PBE predicts that a (111)-oriented surface of Cu3Au-type Ni₃Mn (slab thickness = 6.2 Å) has a vacuum work function of 4.76 eV.
r²SCAN predicts that a neutral vacant Nb site (VNb) in a sheet of niobium disulfide (calculated in a cell of 36 atoms) has a vacuum work function of 6.25 eV.
Measurements on InSe (R3m) find a work function of 4.5 eV ((001) face, XPS secondary-electron cutoff). PBE gives the (010) surface of InSe (Pnnm) (5.5 Å film) a vacuum work function of 4.55 eV.
As measured, NiSi (Pnma) has a work function of 4.82 eV. PBEsol gives a (110)-oriented surface of ε-FeSi-type nickel monosilicide (slab thickness = 9.5 Å) a vacuum work function of 4.77 eV.
MS2 predicts that a (101̄0)-cut slab of Bi₂LaLi₃ (~12 Å thick) (remark: doubtful) has a vacuum work function of 3.70 eV.
Experiment gives IrSi (Pnma) a work function of 5.08 eV (photoemission in UHV). PBEsol gives a (100)-oriented surface of orthorhombic iridium monosilicide (slab thickness = 11.1 Å) a vacuum work function of 5.04 eV.
PBEsol predicts that a (001)-oriented surface of PbMg (Pmma) (slab thickness = 16.0 Å) has a vacuum work function of 3.90 eV.
LDA predicts that a (110)-oriented surface of Mo₃Nb₂ (C2/m) (slab thickness = 12.7 Å) has a vacuum work function of 4.27 eV.